DFT results

| Compound | Space group | Case | Theory | Remark | Result | experimental value |
|---|---|---|---|---|---|---|
| Zn8(NH2)3(OH)2F11 | Pm | - | HSE06 | - | theoretical band gap 4.84 eV | - |
| AlZn5Re | Immm, #71 | (011) surface | RPBE | - | adsorption energy of Cl by RPBE -1.53 eV; adsorption energy of OH by RPBE -0.60 eV; adsorption energy of Cl less that of OH by RPBE -0.93 eV | - |
| Pd6La2Si | Immm, #71 | - | r²SCAN | - | energy of formation -0.88 eV per atom | - |
| CdPbTeO6 | P-31c, #163 | - | r²SCAN | - | shear modulus 44 GPa; Young's modulus 118 GPa | - |
| Zn3Ca3Te2O12 | Ia-3d, #230 | - | r²SCAN | - | theoretical band gap 3.03 eV | - |
| Ir2SrO6 | P-31m, #162 | - | r²SCAN | - | bulk modulus 105 GPa | - |
| Fr5SbTe4 | Cm, #8 | - | r²SCAN+D4 | - | energy of formation -0.85 eV per atom | - |
| Nb2CTeSe | P321, #150 | - | r²SCAN+rVV10 | - | energy of formation -0.76 eV per atom | - |
| Be6LiI13 | R-3, #148 | - | r²SCAN+rVV10 | - | energy of formation -0.63 eV per atom | - |
| Sn6Ni30CsTe12 | Cmmm, #65 | - | r²SCAN+rVV10 | the magnetic order is undecided | net moment 0.07 μB per atom | - |
| InAcO3 | Pnma, #62 | - | HSE06 | - | theoretical least direct gap 3.92 eV; theoretical band gap with spin-orbit coupling 3.92 eV | - |
| Sn3TiGe4O12 | P-1, #2 | - | r²SCAN | - | volume 15.2 Å³ per atom | - |
| ScAl6BC6 | R-3m | - | GW (G0W0@r²SCAN) | - | theoretical band gap 1.56 eV | - |
| Ru2CaGe2 | P4/nmm, #129 | - | r²SCAN | - | theoretical band gap 0.00 eV | - |
| ordered Mg0.8Hg0.2S | I4/m, #87 | - | r²SCAN+rVV10 | - | density 4.16 g/cm³; energy above competing phases 65 meV/atom; cohesive energy 3.68 eV/atom | - |
| Ti6Au3N4 | P3m1, #156 | - | r²SCAN | - | net moment 0.00 μB per atom | - |
| Zr6C5N | C2/m | - | r²SCAN | - | theoretical band gap 0.00 eV | - |
| Nd2Li2Ge3 | Cmcm, #63 | - | r²SCAN | - | density 6.00 g/cm³; energy above competing phases -7 meV/atom; states at Fermi level 0.17 per eV per atom | - |
| Al3Hg2Ir4 | I4/mmm, #139 | - | r²SCAN | - | volume 15.3 Å³ per atom | - |
| CdHf | P4/nmm, #129 | (001) surface, slab: large | r²SCAN | - | adsorption energy of O by r2SCAN -0.01 eV | - |
| alpha-sodium aluminate | - | - | derived from HSE06, and from the study of self-trapping (r²SCAN, with the carrier's self-interaction removed), with any spin-orbit correction | - | theoretical band gap, with any spin-orbit shift, less the depth of the self-trapped hole's level 4.67 eV | - |
| galaxite (manganese aluminate) | - | - | r²SCAN+U | - | shear modulus 84 GPa; Young's modulus 221 GPa | shear modulus 88.7 GPa (single crystal, Brillouin scattering) |
| AlNi2Mg2 | I4/mmm, #139 | - | r²SCAN | - | net moment 0.00 μB per atom | - |
| NaGe10MoTe8Se4 | P3m1 | (11-20) surface | r²SCAN+rVV10 | - | surface energy 0.50 J/m² | - |